crystal & space group & case & method & remark & result & expt. \\
\hline
AgGaTe2 & I-42d & - & DFT (PBEsol) & - & cell volume per atom 29.8 Å³ per atom & volume = 29.51 Å³/atom (diffraction) \\
titanium monosilicide & - & (100) film, about 7 Å thick & DFT (PBEsol) & - & lattice parameter along the a axis 3.787 Å; lattice parameter b 4.135 Å; mean nearest-neighbour (NN) spacing 2.615 Å; vertical distance between the top and bottom atoms 5.463 Å & - \\
Ti₂Cl₃Br₃ & R3, no. 146 & - & PBE+D3(BJ) & - & enthalpy of formation -1.57 eV/atom & - \\
tetragonal lanthanum orthovanadate(100) & - & 3.8 Å film & WC & - & surface energy γ 0.54 J m-2 & - \\
Ga2GeSiO7 & Cm & (010) surface, 8.1 Å film & DFT (PBE) & - & electron affinity 5.47 eV & - \\
HgZn2SeTe2 & Imm2 & (100) surface, 4.3 Å film & DFT (PBE) & - & electron affinity 3.50 eV & - \\
CsKBr₂ & R3̄m, no. 166 & - & HSE06 hybrid DFT & - & calculated Eg^dir 5.266 eV & - \\
MnP-type palladium monogermanide(010) & - & 5.4 Å film & DFT (PBEsol) & - & mean nearest-neighbour (NN) spacing 2.456 Å; film thickness (nucleus to nucleus) 3.406 Å; shortest nearest-neighbor distance 2.451 Å & - \\
In3Al2As4Sb & Cm & - & optB88-vdW & doubtful: the gap is so narrow that the bands may be inverted & electron effective mass m* 0.03 m_e & - \\
manganese bismuthide(112̄0) & P6₃/mmc, no. 194 & 4.3 Å film & DFT (PBE) & - & mean nearest-neighbour (NN) spacing 2.757 Å; film thickness (nucleus to nucleus) 2.880 Å; shortest nearest-neighbor distance 2.757 Å & - \\
CdS & - & (110) film, about 15 Å thick & HSE06@PBE & - & calculated band-gap energy 2.25 eV & - \\
ScInN₂ & R3̄m, no. 166 & - & DFT (PBE) & - & cell volume per atom 12.3 Å³ per atom & - \\
white tin (elemental tin) & - & - & r²SCAN+SOC & - & near-Fermi-level density of states (DOS, window half-width ≈ 0.2 eV) 0.410 states/eV per atom; average band velocity magnitude at EF 13.73 10⁵ m/s & - \\
La₆In₂CO & P4/mmm, no. 123 & Se at the O position, 1 in 4 & DFT (PBE) & - & ΔE_sub 3.23 eV & - \\
Sn₃GeO₈ & Pmmm, no. 47 & neutral O vacancy (site 4 of 4), 24-atom cell & DFT (PBEsol) & - & average outward displacement of the defect's nearest neighbors -0.097 Å; maximum atomic displacement in the host lattice 0.156 Å & - \\
WC-type zirconium monosulfide(112̄0) & - & 3.5 Å film & DFT (PBE) & - & surface energy γ 1.34 J m-2 & - \\
Ga₄Al₃As₇ & Cm, no. 8 & Hg at the Ga position (site 3 of 4), 1 in 12 & DFT (PBEsol) & - & lattice parameter along the a axis 6.985 Å; lattice parameter b 4.032 Å; c lattice constant 23.17 Å; average distance from the dopant site to its 4 nearest neighbors 2.586 Å; ΔV_atom/V_atom 0.838 % & - \\
ZrOSe(100) & P4/nmm, no. 129 & 7.3 Å film & HSE06@PBE & - & calculated Eg^dir 2.200 eV & - \\
Ag3PS4 & Pmn21 & (100) surface, 7.5 Å film & PBE0@PBE & - & electron affinity 2.97 eV & - \\
Zn₂CdHg₃Te₆ & Cm, no. 8 & - & MACE-MPA-0 (machine-learned potential) & - & incompressibility 37 GPa & - \\
wurtzite zinc monoxide(112̄0) & - & 9.9 Å film & DFT (PBEsol) & - & electron affinity 4.98 eV & electron affinity = 4.38 eV ((11-20) face) \\
MgCd₂SeTe₂(112̄0) & P3m1, no. 156 & 6.8 Å film & HSE06@PBE & - & electron affinity 3.51 eV & - \\
Ga₄AlPAs₄ & Cm, no. 8 & neutral Al antisite on the Ga site (site 2 of 4), 30-atom cell, from the pure elements & DFT (PBEsol) & - & formation energy E_f -0.25 eV & - \\
V₆FeNi & Pm3̄, no. 200 & Ga at the Fe position, 1 in 4 & DFT (PBE) & - & ΔE_sub 0.17 eV & - \\
C15 HfNi₂ & Fd3̄m, no. 227 & Pt at the Ni position, 1 in 16 & vdW-DF-cx & - & near-Fermi-level density of states (DOS, window half-width ≈ 0.4 eV) 0.761 states/eV per atom & - \\
Ga₂TeSe & P6₃mc, no. 186 & neutral native Ga interstitial, 32-atom cell, from the pure elements & PBE+D3(BJ) & doubtful & formation energy E_f 0.96 eV & - \\
elemental rhodium & - & (311) film, about 11 Å thick, with Co for the outermost Rh & RPBE & - & net magnetization 0.50 μ_B/atom & - \\
zinc-blende ZnSe & F-43m & (110) surface, 8.0 Å film & DFT (PBEsol) & - & ionization potential 5.70 eV & ionisation energy = 6.82 eV ((110) face) \\
Al5NbC6 & C2/m & - & DFT (PBE) & - & enthalpy of formation 0.28 eV/atom & - \\
hcp aluminium(101̄0) & - & 12.3 Å film & r2SCAN meta-GGA & - & calculated band-gap energy 0.00 eV & bulk Al (phase not stated): band gap = 0 eV (a metal, no gap) \\
NbMo(110) & Pm3̄m, no. 221 & 11.4 Å film & DFT (PBE) & - & near-Fermi-level density of states (DOS, window half-width ≈ 0.2 eV) 0.862 states/eV per atom & - \\
Ge₂ScSbTe₅(010) & Cm, no. 8 & 5.9 Å film & r2SCAN meta-GGA & doubtful: it includes the strain energy of another functional's geometry & surface energy γ 0.10 J m-2 & - \\